TaRuSr2O6 in P4/mmm, +1.6% biaxial strain parallel to (001); HSE03; largest atomic spin magnetic moment 0.819 μB
Zn3BeTe4 in P3m1; r2SCAN; calculated E_gap 2.14 eV
zinc-blende indium nitride; PBEsol; ΔH_f 0.00 eV atom⁻¹ [observed: InN (P63mc): formation enthalpy -4.2 kcal/mol (298 K)]
GeHfO4 in P6_3mc, P3m1 atomic arrangement with 100% mixed pairs; SevenNet-0 (machine-learned potential); energy per atom referenced to the P-6m2 atomic arrangement -20.88 meV atom⁻¹
rock-salt thallium bromide; PBEsol; mean atomic volume 35.3 A^3/atom [observed: TlBr (Pm-3m): volume 31.52 Å³/atom (diffraction)]
GeSiO4 in P-421m, +1% uniaxial strain along [001]; rigid-ion Morse (force field); mean atomic volume 8.9 A^3/atom
Ca2NiWO6 in Fm-3m; LDA+U; largest atomic spin magnetic moment 1.649 μB [observed: Ca2NiWO6 (P21/c): ordered moment 1.94 μB (for Ni, at 10 K, by neutron diffraction, on a powder)]
YSc3InN5 in R3m; AM05; electron band mass 0.35 m_0
ordered PdGe0.5Si0.5 in P2_1, keeping the Ni2GeSi lattice; PBEsol; mean nearest-neighbour (NN) spacing 2.406 angstrom; ⟨d⟩ from the Pd site to its 13 NNs 2.621 angstrom
ordered Ge0.5Sn0.5C in R3m; PBE; mass density 6.034 g/cm^3; mean nearest-neighbour (NN) spacing 1.841 angstrom; lattice parameter a 3.423 angstrom; lattice parameter c 17.52 angstrom; ⟨d⟩ from the Sn site to its 3 NNs 2.172 angstrom
brezinaite (Cr3S4) in C2/m; PBE (remark: not the ground state); ΔH_f -0.67 eV atom⁻¹ [observed: formation enthalpy -599.2 kJ/mol (brezinaite, 298.15 K)]
ordered W0.5Mo0.5 in Cmmm, -1.2% biaxial strain parallel to (001); PBE (remark: without LO-TO splitting); ω_max(Γ) 244 cm⁻¹
FeSi-type cobalt monosilicide, -1.5% biaxial strain parallel to (001); PET-MAD-S 1.6 (machine-learned potential); mean atomic volume 10.3 A^3/atom
SnVS2Se2 in P3m1, +1% biaxial strain parallel to (0001); LDA; density of states N(E) averaged over approximately E_F ± 0.2 eV 0.442 states/eV per atom; spin polarization ratio near the Fermi energy 79.01 %; largest atomic spin magnetic moment 1.427 μB
TiGe in F-43m, keeping the SnGe lattice; HSEsol; calculated E_gap 0.85 eV
CSiO4 in Cmmm; PBEsol; ΔH_f -1.06 eV atom⁻¹